PBEsol predicts that MgZn₄O₅ (Imm2, no. 44) has a unit-cell edge length a of 3.233 Å, a unit cell dimension b of 16.12 Å, a c of 4.544 Å, a mass density of 5.129 g/cm^3 and an average nearest-neighbor distance of 1.970 Å. PET-MAD-S 1.6 (machine-learned potential) gives ZrNbN2 (I41/amd) (remark: without LO-TO splitting) an ω_max(Γ) of 487 1/cm. r²SCAN gives niobium(IV) oxide (I4₁/a, no. 88) (under biaxial strain of +1.5% in the (001) plane, other dimensions fixed) a calculated band gap of 0.41 eV. In experiments on NbO2 (distorted rutile, body-centred tetragonal, I41/a), the band gap is 0.85 eV (film, optical absorption). PBE gives Nb₃Fe₈Ga (P3m1, no. 156) a maximum spin magnetic moment on a single atom of 1.530 μ_B. AM05 predicts that CuAu-type InGaAs₂ (remark: doubtful: the k-mesh, or the interpolation on it, may be too coarse) has a polycrystalline P-wave velocity of 4.317 km/s, a vt (polycrystal) of 2.401 km/s and a Debye temperature (elastic) of 268.8 K. PBEsol gives Cu3Zn2Al5 (Cm) (+2.4% uniaxial strain along [001]) a mean lateral strain ε_lat of -0.801 %. PBEsol+SOC gives L12 TaRh3 (Pm-3m) (remark: doubtful: it includes the strain energy of another functional's geometry) a formation energy per atom of -0.61 eV/atom. PBEsol gives GeSi₂C₃ (C2/m, no. 12) an atomic volume of 11.3 Å3/atom. rSCAN gives Ba3IrMn2O9 (R3m) (remark: doubtful) a density of electronic states g(E) within roughly 0.4 eV on either side of the Fermi level of 0.254 states/eV per atom and a spin polarization P close to the Fermi level of -69.63 %. PBE gives SnSi₂C₃ (Cm, no. 8) (-0.75% biaxial strain parallel to (001)) an atomic volume of 12.2 Å3/atom. PBE predicts that RuPdNi2Ge4 (Pm) has an atomic volume of 15.0 Å3/atom. PBE+U gives K₆Ni₂O₅ (C2/m, no. 12) a total magnetic moment per atom of 0.00 μB/atom. EAM (force field) predicts that ZrW₂ (Fd3̄m, no. 227) (+1.5% biaxial strain parallel to (001)) has a total energy per atom referenced to zero strain of 9.108 meV/atom and an average in-plane stress (σxx + σyy)/2 (tensile > 0) of 5.135 GPa. r²SCAN gives Cd2HgSTe2 (Imm2) (+1.6% uniaxial strain along [001], other dimensions held) an average nearest-neighbor distance of 2.726 Å, a distance from tellurium to the closest atom in its first coordination shell of 2.828 Å and a largest Te–ligand distance in the first coordination shell of 2.837 Å. PBE gives Al13Os4 (C2/m) (+0.75% uniaxial strain along [100]) a largest Al–ligand distance in the first coordination shell of 3.350 Å and a mean lateral strain ε_lat of -0.176 %. PBEsol gives TaNbCN (Pmm2, no. 25) a density of electronic states g(E) within roughly 0.2 eV on either side of the Fermi level of 0.527 states/eV per atom.